DFT results

crystal; symmetry; system; functional; volume [Å³/atom]; experimental value
intermetallic Sr₈RuIr₃; #221; -; PET-OMat-S (machine-learned potential); 32.1; -
HfSi₃C₄; #115; -; DFT (PBEsol); 11.6; -
ordered Ge₀.₂₅Si₀.₇₅; #10; -; HISS; 20.5; -
AgF3; P6322; -; DFT (r2SCAN); 13.6; -
HgSO₄; #31; -; DFT (PBEsol); 12.8; volume 12.65 Å³/atom (diffraction)
hafnium nitride (Hf₂N); #164; -; r2SCAN+SOC; 15.5; -
antiperovskite MgNi₃C; -; -; SevenNet-0 (machine-learned potential); 11.1; -
ruthenium germanide (RuGe); #221; -; DFT (PBEsol); 13.5; -
radium strontium selenide (RaSr₂Se₃); #164; -; DFT (r2SCAN); 33.8; -
Al₂ZnGeO₆; #164; -; r2SCAN+D3(BJ)-ATM; 10.5; -
Gd2S3-type Sc₂O₃; -; -; SevenNet-0+D3(BJ) (machine-learned potential); 10.2; Sc2O3 (Ia-3): volume 11.96 Å³/atom (diffraction)
intermetallic Ta₄W; #166; under uniaxial strain of -1.5% in the [11-20] direction; DFT (PBEsol); 17.1; -
CaPd2PAs; I4mm; -; DFT (r2SCAN); 17.8; -
intermetallic CuPtAgAl; #216; -; DFT (r2SCAN); 14.6; -
RbMgAgTe2; I-4m2; +1% uniaxial strain along [001]; DFT (r2SCAN); 32.5; -
calcium iron silicide (CaFe₂Si₂); #69; -; DFT (r2SCAN); 15.6; -
rock salt CaO; -; at a pressure of 12 GPa; MACE-MPA-0+D3(BJ) (machine-learned potential); 12.6; CaO (Fm-3m) at ambient pressure: volume 13.97 Å³/atom (293 K, diffraction)
intermetallic MnRuNiAl; #216; under uniaxial strain of +2.25% in the [001] direction; r2SCAN+rVV10; 12.7; -
CdAu₂GeS₃Se; #8; -; DFT (r2SCAN); 23.8; -
GaScIn2N4; Cmmm; -; DFT (r2SCAN); 11.6; -
ordered Cd₀.₆Hg₀.₄Te; #119; -; DFT (r2SCAN); 35.4; -
InSH; #187; -; SG4; 14.1; -
scandium copper selenide (ScCuSe₂); #166; -; rev-vdW-DF2; 25.2; -
CaAuSb; P63mc; +1.2% uniaxial strain along [1-100]; PET-OMat-S (machine-learned potential); 25.5; unstrained CaAuSb (P63/mmc): volume 23.85 Å³/atom (diffraction)